Benchmark for C6H3O2NCl2 (P-1)

### Volume
| source | value | notes |
|---|---|---|
| r²SCAN+rVV10 | 12.34 Å³/atom | calculated |
| measured | 12.94 Å³/atom | 150 K, diffraction |